Hf2MoCo6Al3 [P4/mmm] | MACE-MPA-0 (machine-learned potential) (remark: doubtful: it relaxed to a cell whose proportions differ from the given one's by over 8%) | ΔHf -0.37 eV atom⁻¹
Ga7AlTe2Se6 [P3m1] | r2SCAN0 | calculated VBM–CBM gap 2.42 eV
MnN [I4/mmm], +2% biaxial strain in the (100) plane, other dimensions held | mBEEF | DOS within ~0.4 eV of EF 0.299 states/eV per atom | largest local magnetic moment (spin contribution) 3.552 μ_B; vs experimental value: unstrained MnN (theta-MnN, tetragonally distorted NaCl type, I4/mmm): ordered moment = 3.3 μB (for Mn, 300 K, neutron powder diffraction)
BeSiN2 [P3m1] | GGA-PBEsol | ΔHf -1.14 eV atom⁻¹
PbZnTe2 [R3m], biaxial ε∥ = -1%, (0001) plane | optB88-vdW | calculated VBM–CBM gap 0.79 eV
TiHf2VO8 [C222], -1% biaxial strain in the (100) plane | PBEsol+DMFT | calculated VBM–CBM gap 0.34 eV
PdSnBi [R-3m] | rVV10 | stiffness matrix element C33 75.81 GPa | stiffness matrix element C44 13.55 GPa | ν_VRH 0.451 | polycrystalline P-wave velocity 2.962 km/s | S-wave velocity of the polycrystalline material 0.886 km/s | Debye temperature ΘD from the average sound velocity 101.5 K
SrWF6 [Fm-3m] | r2SCAN+SOC | DOS within ~0.2 eV of EF 1.337 states/eV per atom
SnSi6C2Ge5 [R3m] | PET-OMAD-S (machine-learned potential) | Voigt–Reuss–Hill shear modulus 49.46 GPa | Hill Young's modulus EH 125.3 GPa | stiffness matrix element C11 156.9 GPa | stiffness matrix element C12 55.43 GPa | stiffness matrix element C13 47.18 GPa | stiffness matrix element C33 196.3 GPa
HfTi2PtSe8 [P2/m] | r2SCAN+rVV10 | shortest center-to-vertex distance in the Hf coordination polyhedron 2.628 Å | longest Hf–neighbour distance in the first coordination sphere 2.646 Å
TaNi4Al5 [P4/mmm], biaxial ε∥ = +1.5%, (001) plane | r²SCAN | (001) out-of-plane strain -1.618 %
PrVOSe2 [C2/m], biaxially strained by -1.5% in the (001) plane, cell otherwise fixed | HSE | largest local magnetic moment (spin contribution) 1.913 μ_B